Simulation summary

Formula  Space group  System  Theory  Cell volume per atom [Å³ per atom]  observed
BiTe  R3m  -  r2SCAN+rVV10  34.5  BiTe (P-3m1): volume = 33.94 Å³/atom (diffraction)
monoclinic SrMn4Be10As10  C2/m, no. 12  -  DFT-r2SCAN  16.4  -
orthorhombic K2V3O8  P21212, no. 18  -  DFT-HSE06  16.8  -
monoclinic W15O37N3  C2/m, no. 12  -  DFT-r2SCAN  13.4  -
TiTaO4  Cmmm  -  r2SCAN+U  11.5  -
tetragonal KNaEuNbO5  P4/nmm, no. 129  -  DFT-r2SCAN  14.7  -
orthorhombic PbNb2O6  Pbcn, no. 60  -  DFT-PBEsol  13.5  PbNb2O6 (R3m): volume = 13.62 Å³/atom (diffraction)
cubic Na4Zn3V3O12Cl  P-43n, no. 218  -  DFT-r2SCAN  17.1  -
hexagonal Nb3As2Te  P-6m2, no. 187  -  DFT-r2SCAN  18.9  -
tetragonal NiNb2O6  P42/mnm, no. 136  -  r2SCAN+U  11.3  NiNb2O6 (Pbcn): volume = 11.16 Å³/atom (diffraction)
CdIr2Se4  C2/m  -  DFT-r2SCAN  21.8  -
cubic Ti3InO  Pm-3m, no. 221  -  DFT-r2SCAN  14.8  -
cubic LiWAs  F-43m, no. 216  ISPIN = 1  r2SCAN+rVV10  16.2  -
Ba3Ag4Ga4  Immm  -  DFT-r2SCAN  26.8  -
NiGeTe  Pbca  -  DFT-r2SCAN  18.8  -
CdZnO2  Pmc21  -  DFT-HSE06  14.0  -
trigonal CsCu3O2  P-3m1, no. 164  -  r2SCAN+U  20.9  volume = 21.65 Å³/atom (diffraction)
TiO2  Pmmn  -  B3LYP  12.9  TiO2 (P42/mnm): volume = 10.38 Å³/atom (diffraction)
hexagonal MgO  P63/mmc, no. 194  -  DFT-r2SCAN  9.3  MgO (Fm-3m): volume = 9.35 Å³/atom (300 K, diffraction)
orthorhombic Zr2GeO6  Pbcn, no. 60  -  DFT-r2SCAN  10.7  -
hexagonal PbAs  P63/mmc, no. 194  -  DFT (LDA)  25.4  -
ilmenite-type KSbO3  -  -  DFT-r2SCAN  15.4  volume = 15.11 Å³/atom (diffraction)
hexagonal VWSe2S2  P-6m2, no. 187  -  r2SCAN+rVV10  19.2  -
tetragonal CsZnBi2  I4/mmm, no. 139  -  DFT-r2SCAN  37.7  -
orthorhombic ZnI2  Ibam, no. 72  -  HSE06+D3  35.8  -
tetragonal Hf15SiO32  I-42m, no. 121  -  DFT-r2SCAN  11.1  -
GaSeCl  P-3m1  -  HSE06+D3  25.5  -
rhombohedral VW4  R-3m, no. 166  -  DFT-r2SCAN  15.4  -
tetragonal Sn4Ge25  I-4, no. 82  -  DFT-r2SCAN  24.2  -
cubic Li3CaHf12N16  Im-3m, no. 229  -  DFT-r2SCAN  11.3  -
rutile ZnF2  P42/mnm  -  DFT-r2SCAN  11.5  volume = 11.56 Å³/atom (293 K, diffraction)
hauerite (MnS2)  -  -  DFT-r2SCAN  18.5  volume = 18.76 Å³/atom (diffraction)